Calculated properties

In2GaAlSe6 in P-6m2 | SevenNet-0 (machine-learned potential) | VRH shear modulus G: 6.05 GPa | Young's modulus (Voigt–Reuss–Hill average): 17.49 GPa | c11: 63.16 GPa | c12: 62.54 GPa | c13: 39.87 GPa | c33: 77.45 GPa
CsRbSnI6 in F-43m | PBE+D3(BJ) (remark: doubtful) | VRH shear modulus G: 4.20 GPa | Young's modulus (Voigt–Reuss–Hill average): 11.36 GPa | c11: 14.51 GPa | c12: 11.90 GPa | c44: 8.70 GPa | Voigt-Reuss-Hill Poisson ratio ν_VRH: 0.352
ZrWSi4 in Amm2 | PET-OMat-S (machine-learned potential) | VRH shear modulus G: 65.35 GPa | Young's modulus (Voigt–Reuss–Hill average): 170.6 GPa
cubic ZrO2 in Fm-3m | PBEsol | VRH shear modulus G: 113.1 GPa | Young's modulus (Voigt–Reuss–Hill average): 295.6 GPa | c11: 556.1 GPa | c12: 105.0 GPa | c44: 68.45 GPa; vs experiment: Young's modulus = 200 GPa (cubic, ceramic, 293 K), C11 = 410 GPa (cubic, single crystal), C12 = 110 GPa (cubic, single crystal, Y2O3-stabilised, 4-20 wt% Y2O3), C44 = 60 GPa (cubic, single crystal); ZrO2 (monoclinic, P21/c): shear modulus = 97 GPa (polycrystal, extrapolated to zero porosity)
Cu2AlGaO4 in P-3m1 | MACE-MPA-0 (machine-learned potential) | VRH shear modulus G: 64.24 GPa | Young's modulus (Voigt–Reuss–Hill average): 168.8 GPa | c11: 232.9 GPa | c12: 79.47 GPa | c13: 86.83 GPa | c33: 445.0 GPa
Ga2InAlSb4 in P3m1 | PBE+D3 (remark: doubtful) | VRH shear modulus G: 21.91 GPa | Young's modulus (Voigt–Reuss–Hill average): 56.87 GPa | c11: 75.24 GPa | c12: 41.03 GPa | c13: 21.77 GPa | c33: 102.0 GPa
InAl3O6 in R32, R3 configuration, 38% heteroatomic pairs | MACE-MPA-0 (machine-learned potential) | VRH shear modulus G: 107.7 GPa | Young's modulus (Voigt–Reuss–Hill average): 275.5 GPa | maximum phonon frequency at Γ (simulation cell): 735.5 cm⁻¹ | E_rel (reference: R3 ordering, 50% unlike pairs): 2.688 meV/atom
PdRu3Si4 in Amm2 | MACE-MPA-0 (machine-learned potential) | VRH shear modulus G: 73.84 GPa | Young's modulus (Voigt–Reuss–Hill average): 193.2 GPa
Sc3AlN4 in Pm, on the lattice of In3AlN4 | SevenNet-l3i5 (machine-learned potential) | VRH shear modulus G: 51.83 GPa | Young's modulus (Voigt–Reuss–Hill average): 134.2 GPa | Voigt-Reuss-Hill Poisson ratio ν_VRH: 0.294 | longitudinal wave velocity of the polycrystalline aggregate: 7.574 km s⁻¹ | transverse elastic wave velocity in the polycrystal: 4.090 km s⁻¹ | elastic-constant Debye temperature T_D: 556.1 K
SrAl2SnO6 in P4/mmm | rigid-ion Morse (force field) | VRH shear modulus G: 72.53 GPa | Young's modulus (Voigt–Reuss–Hill average): 193.7 GPa | c11: 238.9 GPa | c12: 206.3 GPa | c13: 137.7 GPa | c33: 320.4 GPa
CaSnBi2 in P4/mmm | PET-OMAD-S (machine-learned potential) | VRH shear modulus G: 13.90 GPa | Young's modulus (Voigt–Reuss–Hill average): 37.92 GPa | c11: 61.18 GPa | c12: 41.91 GPa | c13: 39.68 GPa | c33: 55.05 GPa
Be3CdO4 in I-42m, lattice parameters set to Be3ZnO4 values | PBE | VRH shear modulus G: 81.30 GPa | Young's modulus (Voigt–Reuss–Hill average): 219.4 GPa | c11: 339.0 GPa | c12: 216.6 GPa | c13: 200.8 GPa
HfSe2 in P6_3/mmc | optB88-vdW | VRH shear modulus G: 16.95 GPa | Young's modulus (Voigt–Reuss–Hill average): 44.09 GPa | energy difference ΔE with respect to the octahedral 1T phase: 190.3 meV/atom | Voigt-Reuss-Hill Poisson ratio ν_VRH: 0.301
cubic CsSnBr3 in Pm-3m | PBEsol | VRH shear modulus G: 9.39 GPa | Young's modulus (Voigt–Reuss–Hill average): 24.74 GPa | c11: 52.86 GPa | c12: 7.39 GPa | c44: 4.69 GPa
SnPtCo2O4 in C2/m | PET-OMAD-S (machine-learned potential) | VRH shear modulus G: 91.87 GPa | Young's modulus (Voigt–Reuss–Hill average): 240.0 GPa
In6PAs5 in Pm | MACE-MPA-0 (machine-learned potential) | VRH shear modulus G: 21.81 GPa | Young's modulus (Voigt–Reuss–Hill average): 57.84 GPa | Voigt-Reuss-Hill Poisson ratio ν_VRH: 0.326 | theoretical Vickers hardness (H_v, empirical model): 3.293 GPa | longitudinal wave velocity of the polycrystalline aggregate: 4.032 km s⁻¹ | transverse elastic wave velocity in the polycrystal: 2.049 km s⁻¹
KTlO2 in Fd-3m | PET-OMat-S (machine-learned potential) | VRH shear modulus G: 6.97 GPa | Young's modulus (Voigt–Reuss–Hill average): 19.86 GPa | c11: 44.92 GPa | c12: 42.92 GPa | c44: 18.72 GPa
CsBr in Pm-3m, lattice parameters set to CsCl values | PBEsol | VRH shear modulus G: 15.55 GPa | Young's modulus (Voigt–Reuss–Hill average): 39.67 GPa | c11: 45.89 GPa | c12: 21.17 GPa | c44: 18.14 GPa; vs experiment: unstrained CsBr (CsCl structure, Pm-3m): C12 = 8.4 GPa (single crystal, 298 K, adiabatic, ultrasonic); unstrained CsBr (Pm-3m): Young's modulus = 22.2 GPa (polycrystal, 300 K, Hill average computed from single-crystal elastic constants), C44 = 7.521 GPa (300 K); unstrained CsBr (cesium chloride, Pm-3m): C11 = 31 GPa (single crystal); unstrained CsBr (cubic, Pm-3m): shear modulus = 8.8 GPa (293 K, polycrystal average from single-crystal data)
GeZrO4 in Pc | MACE-MPA-0 (machine-learned potential) | VRH shear modulus G: 71.71 GPa | Young's modulus (Voigt–Reuss–Hill average): 188.2 GPa | Voigt-Reuss-Hill Poisson ratio ν_VRH: 0.312 | longitudinal wave velocity of the polycrystalline aggregate: 6.779 km s⁻¹ | transverse elastic wave velocity in the polycrystal: 3.544 km s⁻¹ | elastic-constant Debye temperature T_D: 530.0 K
PbCdSSe in Pmm2 | PET-OMat-S (machine-learned potential) | VRH shear modulus G: 15.00 GPa | Young's modulus (Voigt–Reuss–Hill average): 38.26 GPa
Fe6CoNi in P4/mmm | EAM (force field) | VRH shear modulus G: 69.35 GPa | Young's modulus (Voigt–Reuss–Hill average): 183.1 GPa | c11: 300.1 GPa | c12: 63.67 GPa | c13: 147.9 GPa | c33: 206.1 GPa
HfZr2VN4 in C2/m | PET-OMat-S (machine-learned potential) | VRH shear modulus G: 127.4 GPa | Young's modulus (Voigt–Reuss–Hill average): 324.3 GPa | Voigt-Reuss-Hill Poisson ratio ν_VRH: 0.273 | longitudinal wave velocity of the polycrystalline aggregate: 6.892 km s⁻¹ | transverse elastic wave velocity in the polycrystal: 3.853 km s⁻¹ | elastic-constant Debye temperature T_D: 568.8 K
rock salt GeS in Fm-3m | PBEsol | VRH shear modulus G: 54.27 GPa | Young's modulus (Voigt–Reuss–Hill average): 130.6 GPa | c11: 202.7 GPa | c12: 8.77 GPa | c44: 36.03 GPa
Ta2Nb3P5 in P-6m2 | PET-MAD-S 1.6 (machine-learned potential) | VRH shear modulus G: 112.7 GPa | Young's modulus (Voigt–Reuss–Hill average): 276.6 GPa | c11: 259.8 GPa | c12: 93.39 GPa | c13: 120.3 GPa | c33: 359.8 GPa
BaTiO2S in P4/mmm | MACE-MPA-0 (machine-learned potential) | VRH shear modulus G: 61.90 GPa | Young's modulus (Voigt–Reuss–Hill average): 156.9 GPa | c11: 191.3 GPa | c12: 131.5 GPa | c13: 47.56 GPa | c33: 189.9 GPa
GeSi in Fm-3m | CHGNet 0.3.0 (machine-learned potential) | VRH shear modulus G: 22.12 GPa | Young's modulus (Voigt–Reuss–Hill average): 61.73 GPa | c11: 151.3 GPa | c12: 71.79 GPa | c44: 14.62 GPa | Voigt-Reuss-Hill Poisson ratio ν_VRH: 0.395
B4PAsSb2 in Pm | PET-OMat-S (machine-learned potential) | VRH shear modulus G: 100.2 GPa | Young's modulus (Voigt–Reuss–Hill average): 233.6 GPa | Voigt-Reuss-Hill Poisson ratio ν_VRH: 0.166 | theoretical Vickers hardness (H_v, empirical model): 15.13 GPa | longitudinal wave velocity of the polycrystalline aggregate: 6.877 km s⁻¹ | transverse elastic wave velocity in the polycrystal: 4.354 km s⁻¹
HfRuSi in F-43m | SevenNet-l3i5 (machine-learned potential) | VRH shear modulus G: 20.45 GPa | Young's modulus (Voigt–Reuss–Hill average): 57.82 GPa | c11: 167.0 GPa | c12: 84.37 GPa | c44: 12.23 GPa | Voigt-Reuss-Hill Poisson ratio ν_VRH: 0.414
wurtzite AlSb in P6_3mc, lattice parameters set to GaSb values | PBEsol | VRH shear modulus G: 27.91 GPa | Young's modulus (Voigt–Reuss–Hill average): 72.62 GPa | c11: 102.2 GPa | c12: 44.42 GPa | c13: 33.74 GPa; vs experiment: unstrained AlSb (F-43m): shear modulus = 31.9 GPa; unstrained AlSb (zincblende, F-43m): Young's modulus = 79.4 GPa (isotropic polycrystal average)
Pb2ZrTiO6 in R3m | PBEsol | VRH shear modulus G: 33.68 GPa | Young's modulus (Voigt–Reuss–Hill average): 93.20 GPa | ΔE relative to Cm: -0.87 meV/atom | Voigt-Reuss-Hill Poisson ratio ν_VRH: 0.384 | longitudinal wave velocity of the polycrystalline aggregate: 4.690 km s⁻¹; vs experiment: PbZr0.5Ti0.5O3 (alloy): shear modulus = 30 GPa (ceramic, sample possibly porous)
Hf2Zr3O10 in I4/mmm | MACE-MPA-0 (machine-learned potential) | VRH shear modulus G: 90.25 GPa | Young's modulus (Voigt–Reuss–Hill average): 240.2 GPa | c11: 354.7 GPa | c12: 268.3 GPa | c13: 87.90 GPa | c33: 536.2 GPa
Zn5S4Te in R3m | PET-OMAD-S+D3(BJ) (machine-learned potential) | VRH shear modulus G: 29.51 GPa | Young's modulus (Voigt–Reuss–Hill average): 77.95 GPa | c11: 118.7 GPa | c12: 52.07 GPa | c13: 44.21 GPa | c33: 133.8 GPa